DFT results

Within LDA, alpha-SnO ((001) plane strained biaxially by +1.6%) is found to have a volume of 17 Å³/atom. When unstrained SnO (P4/nmm) is measured, the volume is 18.13 Å³/atom (296 K, diffraction).
Within MACE-MPA-0 (machine-learned potential), FePtNi2 [Pmm2] is found to have a volume of 13 Å³/atom.
Within PET-OMat-S (machine-learned potential), Sn3Sb2 [Pn-3m] (+2% biaxial strain in the (001) plane) is found to have a volume of 37 Å³/atom.
TiNiGa [P-62m] was studied in LDA, where its volume equals 13 Å³/atom. Measurements on it find a volume of 14.08 Å³/atom (diffraction).
Si3GeSn2 [Imm2] was studied in PBEsol, where its volume equals 25 Å³/atom.
cubic HgTe [F-43m] (+2.4% strain applied along the [001] axis) was studied in revPBE+D3(BJ), where its volume equals 35 Å³/atom. When unstrained HgTe (F-43m) is measured, the volume is 33.70 Å³/atom (diffraction).
Pb2ZrNbO6 [P4/mmm] was studied in PBEsol, where its volume equals 14 Å³/atom.
HfTi2Nb2N5 [R3m] (+1% uniaxial strain along [0001]) was studied in MACE-MPA-0 (machine-learned potential), where its volume equals 11 Å³/atom.
Ni4SiGeO8 [F-43m] ((001) plane strained biaxially by -3%) was studied in PBE, where its volume equals 10 Å³/atom.
Within SevenNet-l3i5 (machine-learned potential), BaAlPO3F2 [P-62c] (remark: doubtful: it relaxed to a cell whose proportions differ from the given one's by over 8%) is found to have a volume of 15 Å³/atom.
ordered InP0.5As0.5 [R3m] was studied in WC, where its volume equals 27 Å³/atom.
Sb [Pm-3m] was studied in PBE, where its volume equals 30 Å³/atom. In the lab, it shows a volume of 31.55 Å³/atom (diffraction).
Within PW91, Ni6BSi2 [P-62m] is found to have a volume of 10 Å³/atom. Experimentally, it has a volume of 10.38 Å³/atom (diffraction).
In2AlN3 [P3m1] ((0001) plane strained biaxially by +2%) was studied in MACE-MPA-0+D3(BJ) (machine-learned potential), where its volume equals 14 Å³/atom.
Within PBE, ordered Ta1.5Nb0.5S5 [P4mm] (at 1 GPa) is found to have a volume of 34 Å³/atom.
TiMoN2 [P-3m1] was studied in LAK, where its volume equals 10 Å³/atom.
RuCo4Cu [C2/m] (+2.4% strain applied along the [100] axis) was studied in PBE, where its volume equals 12 Å³/atom.
Within Stillinger-Weber (force field), ordered CdS0.75Se0.25 [P3m1] ((0001) plane strained biaxially by -0.5%) is found to have a volume of 25 Å³/atom.
Within PBE+D3(BJ), Sc2Bi2Te3 [R-3m] is found to have a volume of 30 Å³/atom.
Within r2SCAN, cubic perovskite LiTaO3 is found to have a volume of 12 Å³/atom. When LiTaO3 (R3c) is measured, the volume is 10.56 Å³/atom (diffraction).
Ba2CoMoO6 [Fm-3m] (at 5 GPa) was studied in PBEsol, where its volume equals 12 Å³/atom. In experiments on Ba2CoMoO6 (Fm-3m) at ambient pressure, the volume is 13.22 Å³/atom (diffraction).
Within PBE+D3(BJ), LiBi8InTe14 [P2/m] (-4.5% uniaxial strain along [010]) is found to have a volume of 32 Å³/atom.
Within GFN1-xTB (tight binding), ZB GaAs ((001) plane strained biaxially by +1.5%) is found to have a volume of 24 Å³/atom. Measurements on unstrained GaAs (F-43m) find a volume of 22.59 Å³/atom (diffraction).
YNbO4 [P-4m2] was studied in MACE-MPA-0+D3(BJ) (machine-learned potential), where its volume equals 12 Å³/atom. Measurements on YNbO4 (C2/c) find a volume of 12.36 Å³/atom (diffraction).
ReSSe [P-1] ((001) plane strained biaxially by -1%) was studied in PBE+D3(BJ), where its volume equals 19 Å³/atom.
HfGe2Si3N8 [C2] was studied in PET-OMAD-S (machine-learned potential), where its volume equals 11 Å³/atom.
BN [P6_3/mmc] (optimized from the NiAs prototype) was studied in LDA, where its volume equals 5 Å³/atom. Experimentally, BN (F-43m) has a volume of 5.91 Å³/atom (diffraction).
Within MACE-MPA-0 (machine-learned potential), SrPbTi2O6 [P4mm] is found to have a volume of 13 Å³/atom.
Within PBE, ScIn2AlO6 [Cm] (+1% strain applied along the [100] axis) is found to have a volume of 13 Å³/atom.
EuPtGe3 [I4mm] was studied in PET-OMat-S (machine-learned potential), where its volume equals 21 Å³/atom. In the lab, it shows a volume of 20.05 Å³/atom (293 K, diffraction).
Within PBE, ordered In0.875Ga0.125As [Pm] ((001) plane strained biaxially by -0.75%) is found to have a volume of 29 Å³/atom.
Sr2RuSnO6 [P4/mbm] was studied in PBE, where its volume equals 13 Å³/atom.